Sc7AlN8 (space group Fmm2); r²SCAN; formation energy -1.96 eV per atom
GeF2 (space group Pnma, No. 62); HSE; theoretical smallest direct gap 5.640 eV
Mn2SeTe (space group P-6m2); PW91 (remark: doubtful: it includes the strain energy of another functional's geometry); formation energy -0.26 eV per atom
TiRuNi2Si8 (space group Cmmm); GGA-PBE; density of states within about 0.4 eV of the Fermi level 0.324 states/eV per atom
TaSi4C5 (space group R3m, No. 160); GFN1-xTB (tight binding); density of states within about 0.2 eV of the Fermi level 0.299 states/eV per atom
RbF (space group P63/mmc); WC (remark: doubtful: it includes the strain energy of another functional's geometry); energy relative to the rocksalt structure 27.82 meV/atom
CdGeN2 (space group P3m1, No. 156); LDA; formation energy -0.09 eV per atom
BiSbTe3 (space group C2/m, No. 12); PBE+D3(BJ); lattice constant a 15.30 Å; lattice constant b 4.268 Å; lattice constant c 9.691 Å; density 7.511 g/cm³; mean distance to the nearest neighbour 2.927 Å; β of the conventional cell 94.27 °
MoGeSi (space group I4mm); vdW-DF-cx (remark: doubtful: it includes the strain energy of another functional's geometry); formation energy -0.31 eV per atom
lutetium niobium oxide LuNbO2 (space group R-3m, No. 166); GGA-PBEsol; theoretical band gap 0.00 eV
In2PSb (space group P-4m2, No. 115); PBE+D3; volume 30.2 Å³ per atom
TiRh intermetallic (space group P4/mmm, No. 123), biaxially strained by -1% in the (110) plane; revTPSS; volume 14.4 Å³ per atom [lab value: unstrained TiRh (P4/mmm): volume = 14.95 Å³/atom (diffraction)]
CuSbPI (space group P3m1); MACE-MPA-0+D3(BJ) (machine-learned potential); formation energy -0.08 eV per atom
Sn3C3Si2 (space group P3m1); SevenNet-l3i5 (machine-learned potential); volume 16.8 Å³ per atom
iridium molybdenum oxide IrMoO5 (space group Amm2, No. 38), biaxially strained by +3% in the (001) plane; GGA-PBE; lattice constant a 3.898 Å; lattice constant b 4.062 Å; lattice constant c 12.34 Å; density 6.260 g/cm³; mean distance to the nearest neighbour 1.929 Å; shortest distance from O to its first shell of neighbours 1.780 Å
GeSi2N4 (space group Imma, No. 74), under biaxial strain of -2.4% in the (001) plane, other dimensions fixed; GFN1-xTB (tight binding); energy relative to the unstrained cell 18.87 meV/atom; mean in-plane stress, positive in tension -14.16 GPa
ScH2Cl (space group P6/mmm); GGA-PBEsol; lowest optical phonon at the zone centre (negative if imaginary) 65.14 cm⁻¹
indium aluminum phosphide InAlP2 (space group P-4m2, No. 115), biaxially strained by +0.8% in the (001) plane; GGA-PBE (remark: without LO-TO splitting); highest zone-center phonon frequency 396 cm⁻¹
Fe2Co3Pt7Ni2 intermetallic (space group P4mm, No. 99); EAM (force field); shear modulus (Hill average) 60.47 GPa; Young's modulus (Hill average) 166.3 GPa; elastic constant C11 325.1 GPa; elastic constant C12 156.3 GPa; elastic constant C13 201.2 GPa; elastic constant C33 239.9 GPa
silver bismuth tantalum oxide AgBiTa2O7 (space group P4/mmm, No. 123); MACE-MPA-0+D3(BJ) (machine-learned potential); lowest optical phonon at the zone centre (negative if imaginary) -169.7 cm⁻¹
SnSrTi2O6 (space group P4/mmm); GGA-PBE; formation energy -2.67 eV per atom
MoCo3 intermetallic (space group Pm-3m, No. 221); r²SCAN; density of states within about 0.2 eV of the Fermi level 0.512 states/eV per atom; mean Fermi velocity 2.981 10⁵ m/s; spin polarisation near the Fermi level 6.36 %; largest spin moment on one atom 0.523 μB
barium calcium hafnium oxide BaCaHf2O6 (space group P4/mmm, No. 123); GGA-PBE; mean electron effective mass 0.49 electron masses
HfGeSi2O8 (space group Pmm2), on the lattice of HfGeTi2O8; r2SCAN+rVV10; mean distance to the nearest neighbour 1.850 Å; mean distance from the Si site to its 4 nearest neighbours 1.832 Å